First-principles data

[r²SCAN+D4] InGa3TeSe3 (Cm), sheet, 2 layers: calculated E_g^dir = 1.321 eV
[HISS] WIr2Rh (#38), V_{Ir}^0 (site 3 of 3), 32-atom cell: near-Fermi-level density of states (DOS, window half-width ≈ 0.4 eV) = 0.428 states/eV per atom
[MACE-MPA-0 (machine-learned potential)] CaCoNi2Ga4 (#166): bulk modulus K = 81 GPa
[DFT-LDA] MgGa2 (#227), V_{Ga}^0, 48-atom cell, Ga-rich (remark: doubtful: it includes the strain energy of another functional's geometry): defect formation energy = 0.05 eV
[r2SCAN meta-GGA] CsGaBr4(100) surface (#62), 12.2 Å film: surface energy per unit area = 0.09 J m⁻²
[r2SCAN meta-GGA] Ti4Co3 (#148), V_{Ti}^0 (next to 6 Co and 2 Ti), 28-atom cell, Ti-rich (remark: doubtful): defect formation energy = 1.32 eV
[r²SCAN+D3(BJ)-ATM] LaVO4 (#88): calculated energy band gap = 3.52 eV [observed: LaVO4 (monoclinic monazite, P21/c): band gap = 3.5 eV (powder)]
[r²SCAN+rVV10] CuAl4 (#139) (remark: doubtful: the k-mesh, or the interpolation on it, may be too coarse): near-Fermi-level density of states (DOS, window half-width ≈ 0.4 eV) = 0.296 states/eV per atom
[vdW-DF-cx] C11b Cr2Al, Ni_{Al}, 11.1% Ni: near-Fermi-level density of states (DOS, window half-width ≈ 0.4 eV) = 0.854 states/eV per atom
[r²SCAN+SOC] anti-rutile Ti2N: near-Fermi-level density of states (DOS, window half-width ≈ 0.4 eV) = 0.470 states/eV per atom
[HSE06 hybrid DFT] BaIn4Bi2 (P42/mnm), (100) surface, 9.1 Å film (remark: doubtful: it includes the strain energy of another functional's geometry): surface energy per unit area = 0.33 J m⁻²
[HSE06 hybrid DFT] Pt4AuSn (#11), Ag_{Pt} (next to 1 Au, 10 Pt and 1 Sn), 1 in 16: ΔE_sub = -0.01 eV